First-principles data

Li$_{2}$N$_{2}$Ti (space group P$\bar{3}$m1, trigonal), +1.2% uniaxial strain along [1-100]; LDA+U; lowest zone-center optical phonon frequency (negative if imaginary) 199.7 cm-1; direction-averaged optical dielectric constant 8.566; direction-averaged n(0) 2.927
CuNiY (space group P$\bar{6}$m2, hexagonal); hybrid DFT (HSE06); lowest zone-center optical phonon frequency (negative if imaginary) 113.5 cm-1
IrW$_{7}$ (space group Pm$\bar{3}$, cubic); OFR2; formation enthalpy 0.03 eV atom⁻¹
LaPdPtY (space group Amm2, orthorhombic); DFT (PBEsol); ν$_{VRH}$ 0.359; longitudinal sound speed in the polycrystalline material 3.688 km s⁻¹; transverse elastic wave velocity in the polycrystal 1.730 km s⁻¹; Debye characteristic temperature from elastic data 204.1 K
AsNb$_{2}$P$_{3}$Ta$_{2}$ (space group Pmm2, orthorhombic); r2SCAN+D3(BJ)-ATM+SOC (remark: doubtful: it includes the strain energy of another functional's geometry); formation enthalpy -1.00 eV atom⁻¹
Cd$_{2}$MgO$_{3}$ (space group Cc, monoclinic); DFT (PBEsol); mean atomic volume 14.5 A^3/atom
Cu$_{9}$Rh$_{2}$Sn (space group Immm, orthorhombic); optB86b-vdW (remark: doubtful: it includes the strain energy of another functional's geometry); ΔE$_{mix}$ vs. I4/mmm Cu$_{3}$Sn and I4/mmm Cu$_{3}$Rh -18.24 meV per atom
Ga$_{3}$GeMg$_{6}$Si$_{2}$ (space group C2, monoclinic), -0.8% biaxial strain in the (001) plane; PET-OMAD-S (machine-learned potential); strain energy 0.931 meV per atom; half-trace of the in-plane stress tensor (compression negative) -0.983 GPa
SnPbZn2SeTe3 (space group Pm); r2SCAN+rVV10; electron band mass 0.24 m0
c-hafnium(IV) nitride; HISS+SOC; calculated energy gap 2.33 eV [lab value: band gap 2.05 eV (soft X-ray absorption and emission spectroscopy)]
BiO$_{6}$SbZn$_{2}$ (space group R$\bar{3}$, rhombohedral); hybrid DFT (HSE06); calculated energy gap 3.50 eV
HfAuAl (space group F-43m); WC; electron band mass 0.32 m0
BiO$_{3}$Sc (space group C2/m, monoclinic); hybrid DFT (HSE06); formation enthalpy -2.39 eV atom⁻¹
Ge$_{2}$Sn$_{2}$Sr (space group P$\bar{3}$m1, trigonal); DFT (PBEsol) (remark: without LO-TO splitting); highest-frequency Γ mode without LO–TO splitting 173 cm-1
BiInO$_{4}$ (space group P2/c, monoclinic); hybrid DFT (HSE06); calculated direct band gap 1.129 eV
C$_{3}$SiW$_{4}$ (space group Fmm2, orthorhombic); DFT (r2SCAN); mean Si–neighbor distance (6 nearest neighbors) 2.351 Å